DFT results

Cu2 S2 Se2 Si1 Zn1 in Fmm2 was studied in M06-HF, where its calculated smallest direct gap equals 7.529 eV.
cubic zinc sulfide (-1% uniaxial strain along [001]) was studied in PBEsol+U+D3(BJ)-ATM, where its volume equals 19.0 Å³/atom. Experimentally, unstrained ZnS (F-43m) has a volume of 19.84 Å³/atom (diffraction).
Within r2SCAN+rVV10, Au2WS4 in I-42m (on the lattice of Ag2WS4) (remark: without LO-TO splitting) is found to have a highest zone-center phonon of 440 cm-1.
zinc indium selenide in R3m was studied in vdW-DF-cx, where its shear modulus (Hill average) equals 12.56 GPa, its Young's modulus (Hill average) equals 34.71 GPa, its elastic constant C11 equals 75.06 GPa, its elastic constant C12 equals 40.86 GPa, its elastic constant C13 equals 32.60 GPa and its elastic constant C33 equals 79.99 GPa.
Zr3P2O3 in Cmcm was studied in HSE06, where its calculated band gap equals 1.07 eV.
Within SG4, Mo5 V3 in P4/mmm (-1% biaxial strain in the (001) plane) is found to have a density of states within about 0.2 eV of the Fermi level of 0.559 states/eV per atom, an energy relative to the unstrained cell of 4.404 meV/atom and a mean in-plane stress, positive in tension of -5.075 GPa.
Within HSE06, α-silver gallium oxide in R-3m (at 2.5 GPa) is found to have a calculated band gap of 2.09 eV. As measured, AgGaO2 (α, delafossite, R-3m) at ambient pressure has a band gap of 2.38 eV.
Within HSEsol, Ag2 Ba2 O3 S1 in Fmmm is found to have a calculated band gap of 0.00 eV.
B4 Sc1 V1 in Immm was studied in PBEsol, where its bulk modulus equals 243 GPa.
As1 Hf1 P1 in P4/nmm was studied in HSE06, where its calculated band gap equals 0.00 eV.
Al1 Mo1 Nb2 W2 in C2/m was studied in PET-MAD-S 1.6 (machine-learned potential), where its transverse speed of sound in a polycrystal equals 2.490 km/s and its elastic Debye temperature equals 327.9 K.
Within TM, K2MgGeS4 in I-42m is found to have a formation energy of -1.17 eV/atom.
Within HSE06, Ba3SrHf2S8 in C2 is found to have a calculated band gap of 3.93 eV.
Ba2 S5 Zn3 in Cmmm was studied in HSE06, where its volume equals 25.4 Å³/atom.
Within r2SCAN+D3(BJ)-ATM+SOC, Ca4 N6 Nb1 Ta1 in C2 is found to have a volume of 12.8 Å³/atom.
PtCuAl4 in R-3m was studied in PBEsol, where its density of states within about 0.2 eV of the Fermi level equals 0.345 states/eV per atom, its Drude plasma energy (mean over directions) equals 7.335 eV, its Drude plasma energy (in the basal plane) equals 7.528 eV, its Drude plasma energy (along c) equals 6.935 eV, its resistivity times mean free path, ρλ (mean over directions) equals 9.234 10⁻¹⁶ Ω m² and its resistivity times mean free path, ρλ (in the basal plane) equals 8.759 10⁻¹⁶ Ω m².
Ga1 Nb1 Pd1 in Fmm2 was studied in r2SCAN, where its volume equals 15.5 Å³/atom.
Ta5Cr in P4/mmm was studied in PBEsol, where its elastic constant C33 equals 293.8 GPa, its elastic constant C44 equals 34.12 GPa, its Poisson's ratio (Hill average) equals 0.391, its longitudinal speed of sound in a polycrystal equals 4.189 km/s, its transverse speed of sound in a polycrystal equals 1.772 km/s and its elastic Debye temperature equals 233.8 K.
Within r2SCAN, Mg1 O3 Zn2 in P3m1 (+1.5% biaxial strain in the (0001) plane) is found to have a strain normal to the (0001) plane of -1.118 %.
Au1 Co2 Cu1 in P4/mmm was studied in HSE06, where its calculated band gap equals 0.00 eV.
Within r2SCAN+D3(BJ), B8 Hf1 V3 in P6/mmm is found to have a formation energy of -0.85 eV/atom.
half-Heusler TiPtGe was studied in N12-SX, where its calculated band gap equals 1.74 eV.
Co1 Si6 Sr1 in P4/mmm was studied in PBEsol+DMFT, where its calculated band gap equals 0.00 eV.
Within r2SCAN, Ga2 Ge1 Te1 in I-42d (+3% biaxial strain in the (001) plane, other dimensions held) is found to have a mean distance to the nearest neighbour of 2.563 Å, a shortest distance from Ga to its first shell of neighbours of 2.482 Å and a longest distance from Ga to its first shell of neighbours of 2.806 Å.
As4Te4SeS in P2/m was studied in rVV10, where its bulk modulus equals 38 GPa.
Within r2SCANh, lithium hexafluorotitanate in P-31m is found to have a calculated smallest direct gap of 6.450 eV.
Within HSE06+BSE, CsRbK2I4 in P2/m (at 1 GPa) is found to have a refractive index at 589 nm with excitons of 1.944.
As1 Ba2 K2 P1 in P-4m2 was studied in RPA@r2SCAN, where its energy of mixing from KBaP and KBaAs in the F-43m structure equals 0.596 meV/atom.
Within PBEsol, Ba1 Ge1 N2 in P4/nmm is found to have a lowest optical phonon at the zone centre (negative if imaginary) of 77.70 cm⁻¹.
Within r2SCAN+SOC, Bi1 Cu1 O1 Te1 in P4/nmm is found to have a density of states within about 0.2 eV of the Fermi level of 0.102 states/eV per atom.
Within HISS+SOC, NaTlSSe in I212121 is found to have a calculated smallest direct gap of 2.059 eV.
Within TASK, S5 Te1 Ti2 W1 in P3m1 is found to have a density of states within about 0.2 eV of the Fermi level of 0.456 states/eV per atom, a spin polarisation near the Fermi level of 61.28 % and a largest spin moment on one atom of 0.570 μB.